{"formula": "Ca6SeS5", "sg": "P-62m", "xc": "hybrid DFT (HSE06)", "calculated minimum direct band gap [eV]": 3.879, "hole effective mass (harmonic mean over directions) [m₀]": 0.485}
{"formula": "Ca2NiN2", "sg": "#139", "xc": "DFT-PBEsol", "remark": "doubtful: it relaxed to a cell whose proportions differ from the given one's by over 8%", "maximum local spin moment [Bohr magnetons]": 0.941}
{"formula": "Ga3AlAs2Sb2", "sg": "Pmm2", "case": "+0.8% biaxial strain in the (100) plane", "xc": "hybrid DFT (HSE06)", "distance from Al to its farthest first-shell neighbor [Å]": 2.645, "relative change in the (100) interplanar spacing [%]": -0.406}
{"formula": "InGaPSb", "sg": "R3m", "case": "+3.6% uniaxial strain along [0001]", "xc": "DFT (r2SCAN)", "average transverse strain [%]": -0.729}
{"formula": "La2PtSe", "sg": "#123", "xc": "hybrid DFT (HSE06)", "lowest zone-centre optic mode frequency (negative when imaginary) [cm^-1]": 61.55}
{"formula": "YIn2AlN4", "sg": "#6", "case": "at the lattice parameters of YGa2AlN4", "xc": "hybrid DFT (HSE06)", "calculated band gap [eV]": 2.4}
{"formula": "Ba2SrAs2", "sg": "P-3m1", "case": "+1.5% biaxial strain in the (0001) plane", "xc": "DFT (r2SCAN)", "remark": "without LO-TO splitting", "highest phonon wavenumber at q = 0 (without LO–TO splitting) [cm^-1]": 136}
{"formula": "Cu2ZnSnSeTe3", "sg": "#8", "case": "(001) biaxial strain, ε = +1%", "xc": "HSEsol", "remark": "doubtful", "calculated minimum direct band gap [eV]": 0.543}
{"formula": "BeCd2ZnSe4", "sg": "R3m", "xc": "SOGGA", "hole effective mass (harmonic mean over directions) [m₀]": 0.253}
{"formula": "pyrite-type PtP2", "xc": "MS-PBEl", "volume per atom [Å³/atom]": 15, "observed": "volume 15.40 Å³/atom (diffraction)"}
{"formula": "L12 TaRh3", "case": "+2.4% [001] uniaxial strain", "xc": "HISS+SOC", "remark": "without LO-TO splitting", "highest phonon wavenumber at q = 0 (without LO–TO splitting) [cm^-1]": 255}
{"formula": "La2NiZn", "sg": "#160", "xc": "hybrid DFT (HSE06)", "remark": "doubtful: it relaxed to a cell whose proportions differ from the given one's by over 8%", "N(E) within ~0.2 eV of EF [states/eV per atom]": 1.013, "avg. Fermi velocity vF [10⁵ m/s]": 2.704}
{"formula": "ordered Cs0.5Rb0.5AuH3", "sg": "#119", "xc": "DFT (r2SCAN)", "volume per atom [Å³/atom]": 18}
{"formula": "HgN2", "sg": "C2/m", "xc": "DFT (LDA)", "hole effective mass (harmonic mean over directions) [m₀]": 0.438}
{"formula": "SrCa4O5", "sg": "C2/m", "xc": "DFT-PBEsol", "lowest zone-centre optic mode frequency (negative when imaginary) [cm^-1]": 130.3, "average ε∞": 3.866, "long-wavelength index of refraction (isotropic average)": 1.966}
{"formula": "In2Al4As3PSb2", "sg": "#5", "xc": "hybrid DFT (HSE06)", "mean nearest-neighbour (NN) distance of phosphorus for a coordination number of 4 [Å]": 2.437, "mean nearest-neighbour (NN) distance of arsenic for a coordination number of 4 [Å]": 2.542}